DFT results

formula	symmetry	system	experimental value	theory	volume [Å³/atom]
Hf3Zr2VN6	P3m1	+2% biaxial strain parallel to (0001)	-	MACE-MPA-0 (machine-learned potential)	12
Sn2Hg2SeTe3	I4/mmm	-	-	PBEsol	28
Pb5SnS5Se	Pm	uniaxial strain ε = +1% along [100]	-	PBEsol	26
Bi2TeO6	Cmce	-	-	PET-OMat-S (machine-learned potential)	14
LiLa2AgO2Se2	P-4m2	-	-	MACE-MPA-0 (machine-learned potential)	20
TiPdGe	P-62m	uniaxial strain ε = +2.4% along [0001]	unstrained TiPdGe (P-62m): volume 15.52 Å³/atom (293 K, diffraction)	vdW-DF3-opt2	16
SrAg2Te2	I4/mmm	-	-	HSE06	28
VReSe4	Cm	at 4 GPa	-	r2SCAN+D3(BJ)	19
Sc3IrZn2	P4/mmm	-	-	r²SCAN	18
A15 V3Co	-	+1% biaxial strain parallel to (110)	-	PET-OMat-S (machine-learned potential)	13
Zn3Sb2	R-3c	-	-	PBEsol	21
Sc8AsP3Te4	R-3m	-	-	HISS	22